{"compound": "ZrGeTe4", "space_group": "Cmc21", "method": "r²SCAN+rVV10", "theoretical least direct gap with spin-orbit coupling [eV]": 0.46}
{"compound": "KBiP2S6", "space_group": "P21", "method": "r²SCAN", "theoretical least direct gap with spin-orbit coupling [eV]": 1.95, "measured": "band gap 2.3 eV (powder, 295 K, UV-vis diffuse reflectance)"}
{"compound": "SrYAgTe3", "space_group": "Pnma", "method": "r²SCAN+rVV10", "theoretical least direct gap with spin-orbit coupling [eV]": 0.93}
{"compound": "InTeBr", "space_group": "P21/c", "method": "r²SCAN+rVV10", "theoretical least direct gap with spin-orbit coupling [eV]": 1.94}
{"compound": "Sr6Bi2O11", "space_group": "P1", "method": "r²SCAN", "theoretical least direct gap with spin-orbit coupling [eV]": 2.21}
{"compound": "Y2TeS2", "space_group": "Immm", "method": "r²SCAN+rVV10", "theoretical least direct gap with spin-orbit coupling [eV]": 2.36}
{"compound": "InSb3S6", "space_group": "P21/m", "method": "r²SCAN+rVV10", "theoretical least direct gap with spin-orbit coupling [eV]": 1.44}
{"compound": "TlYSe2", "space_group": "R-3m", "method": "r²SCAN+rVV10", "theoretical least direct gap with spin-orbit coupling [eV]": 2.20}
{"compound": "TlPbPSe4", "space_group": "Pna21", "method": "r²SCAN+rVV10", "theoretical least direct gap with spin-orbit coupling [eV]": 1.30}
{"compound": "Bi2Ge3Te6", "space_group": "R-3m", "method": "r²SCAN+rVV10", "theoretical least direct gap with spin-orbit coupling [eV]": 0.06, "measured": "band gap 0.24 eV (0 K)"}
{"compound": "SrHf(PO4)2", "space_group": "C2/m", "method": "r²SCAN", "theoretical least direct gap with spin-orbit coupling [eV]": 5.38}
{"compound": "BiAlBr6", "space_group": "P-1", "method": "r²SCAN+rVV10", "theoretical least direct gap with spin-orbit coupling [eV]": 2.25}
{"compound": "YbMgNiH4", "space_group": "P213", "method": "r²SCAN", "theoretical least direct gap with spin-orbit coupling [eV]": 0.40}
{"compound": "SrAu2GeSe2S2", "space_group": "C2", "method": "r²SCAN+rVV10", "theoretical least direct gap with spin-orbit coupling [eV]": 1.05}
{"compound": "Bi2Te2O7", "space_group": "C2/m", "method": "r²SCAN", "theoretical least direct gap with spin-orbit coupling [eV]": 3.13}
{"compound": "Ag2HgGeTe2S2", "space_group": "C2", "method": "r²SCAN+rVV10", "theoretical least direct gap with spin-orbit coupling [eV]": 0.32}
{"compound": "BaIn2Te2S2", "space_group": "Cccm", "method": "r²SCAN+rVV10", "theoretical least direct gap with spin-orbit coupling [eV]": 2.17}
{"compound": "BaNbSbO6", "space_group": "P-31c", "method": "r²SCAN", "theoretical least direct gap with spin-orbit coupling [eV]": 3.14}
{"compound": "Sr2SnSe3F2", "space_group": "Pnma", "method": "r²SCAN", "theoretical least direct gap with spin-orbit coupling [eV]": 1.80}
{"compound": "ZrSnO4", "space_group": "I-4m2", "method": "r²SCAN", "theoretical least direct gap with spin-orbit coupling [eV]": 4.21}
{"compound": "RhSbO4", "space_group": "I41md", "method": "r²SCAN", "theoretical least direct gap with spin-orbit coupling [eV]": 0.88}
{"compound": "LiInW2O8", "space_group": "C2/c", "method": "r²SCAN", "theoretical least direct gap with spin-orbit coupling [eV]": 3.67}
{"compound": "YSbSe3", "space_group": "P21/m", "method": "r²SCAN+rVV10", "theoretical least direct gap with spin-orbit coupling [eV]": 1.39}
{"compound": "Y3CuSnS7", "space_group": "P63", "method": "r²SCAN", "theoretical least direct gap with spin-orbit coupling [eV]": 1.82}